Calculated properties

We ran r2SCAN+SOC on tetragonal W3RuIr2 (P4/mmm) and found that its mean atomic volume is 15 Å3/atom. We ran MACE-MPA-0 (machine-learned potential) on tetragonal Co3Pt4Cu (P4/mmm) and found that its mean atomic volume is 14 Å3/atom. When Fr2PtH2 (I4/mmm) is calculated with GGA-PBEsol, the mean atomic volume is 26 Å3/atom. We ran HSE06+D3(BJ) on orthorhombic gold(I,III) chloride (AuCl2) (Cmce) and found that its mean atomic volume is 25 Å3/atom. Experimentally, AuCl2 (P-1) has a volume of 25.38 Å³/atom (diffraction).